Calculated properties

formula; symmetry; system; measured; functional; remark; result
AlGa3O6; R3; -1.5% biaxial strain in the (0001) plane; -; r²SCAN+D3(BJ); -; hole effective mass (harmonic mean over directions) 1.386 m_e
Cd3SnTe4; I4/mmm; -; -; TPSS; doubtful: it includes the strain energy of another functional's geometry; ΔE vs. P4/mmm order -7.228 meV atom⁻¹
O3Tl4; -; nanosheet, +2% biaxial strain in its plane; -; LAK; -; VBM depth below vacuum 4.82 eV
BO4Sb; I-4; -; -; SevenNet-0+D3(BJ) (machine-learned potential); -; formation energy from the elements -1.68 eV atom⁻¹
As4Mn4NaSc; C2/m; +2% biaxial strain in the (010) plane; -; PBEsol; -; net magnetization 0.73 Bohr magnetons per atom
wurtzite CdS; -; -; CdS (F-43m): highest zone-centre phonon = 246 cm⁻¹ (film, 4.1 nm, 100 K, in situ resonant Raman); PBE; without LO-TO splitting; highest optical phonon frequency at Γ 280 cm-1
SiW2; I4/mcm; -; -; PBEsol; -; "D_calc 15.28 g/cc; average nearest-neighbor distance ⟨dNN⟩ 2.511 Å; a 5.934 Å; cell parameter along the c axis 4.884 Å; ⟨d⟩ from the W site to its 15 NNs 2.906 Å"
FeLiP; P4/nmm; -; -; BLYP; -; formation energy from the elements -0.64 eV atom⁻¹
Nb3Ru4Ti; Cmmm; +2% uniaxial strain along [100]; -; SevenNet-l3i5 (machine-learned potential); -; cell volume per atom 15.7 A^3/atom
Ni11Ge2Se4; P4mm; +1.2% biaxial strain in the (001) plane; -; rev-vdW-DF2; -; cell volume per atom 14.0 A^3/atom
AlCu2Ni; P2/m; +1% biaxial strain in the (001) plane; -; optB86b-vdW; -; "mean density of states in a window of roughly ±0.2 eV centred on EF 0.448 states/eV per atom; mean carrier speed at the Fermi energy 5.333 10⁵ m/s"
Al2GaN4Sc; Pm; +1.6% biaxial strain in the (001) plane; -; HSE06; -; calculated Eg^dir 4.394 eV
GeO6SnZn2; R3; -; -; rigid-ion Morse (force field); -; K0 210 GPa
AlCl3; C2/m; -; -; PBE+D3(BJ); without LO-TO splitting; highest optical phonon frequency at Γ 441 cm-1
Ge6HfTa2; C222; -3% biaxial strain in the (100) plane; -; PBEsol; -; "mean density of states in a window of roughly ±0.2 eV centred on EF 0.248 states/eV per atom; E(ε) − E(0) 40.31 meV atom⁻¹; average in-plane stress (σxx + σyy)/2 (tensile > 0) -13.85 GPa"
BaO6SnSrTi; Pmmm; +2.4% biaxial strain in the (100) plane, other dimensions held; -; rigid-ion Morse (force field); -; "E(ε) − E(0) 16.08 meV atom⁻¹; average in-plane stress (σxx + σyy)/2 (tensile > 0) 7.677 GPa"
S2W; -; nanosheet, +2% biaxial strain in its plane; -; WC; -; "E(ε) − E(0) 12.59 meV atom⁻¹; mean normal membrane stress (tension positive) 3.405 N/m"
BaHfZn2; P4/mmm; -; -; PBE; -; cell volume per atom 24.4 A^3/atom
IPSn; Cm; -; -; r2SCAN; -; calculated bandgap 0.53 eV
Pt2Si3; P63/mmc; -; -; PBE; doubtful: it includes the strain energy of another functional's geometry; formation energy from the elements -0.48 eV atom⁻¹
PbHgSeTe; R3m; -; -; PBE+D3(BJ); -; hole effective mass (harmonic mean over directions) 0.575 m_e
CsO; Immm; +1% biaxial strain in the (100) plane; -; vdW-DF-C09; -; calculated Eg^dir 2.076 eV
Sn4CuAu3; P-3m1; +1% biaxial strain in the (0001) plane; -; PBE; -; "Fermi-level density of states 0.349 states/eV per atom; E(ε) − E(0) 1.668 meV atom⁻¹; average in-plane stress (σxx + σyy)/2 (tensile > 0) 1.316 GPa"
Li2PtO2; Immm; on the lattice of Li2NiO2; -; HSE06; -; calculated bandgap 2.35 eV